{"compound": "PbHfO3", "space_group": "R3m", "system": "at 15 GPa", "method": "GGA-PBEsol", "calculated band gap [eV]": 2.76, "measured": "PbHfO3 (perovskite, Pbam) at ambient pressure: band gap 3.4 eV (optical measurement)"}
{"compound": "orthorhombic CdRb₂FCl₃", "space_group": "Immm", "method": "r2SCAN+D3(BJ)", "formation energy per atom [eV per atom]": -2.17}
{"compound": "orthorhombic SnGaCu", "space_group": "Fmmm", "method": "r²SCAN", "formation energy per atom [eV per atom]": 0.11}
{"compound": "CdZn2HgSeTe3", "space_group": "Cm", "system": "+1% biaxial strain in the (001) plane", "method": "HSE", "longest Te–X distance (X = first-shell neighbor) [Å]": 2.826, "lattice strain Δd/d0 of the (001) planes [%]": -1.208}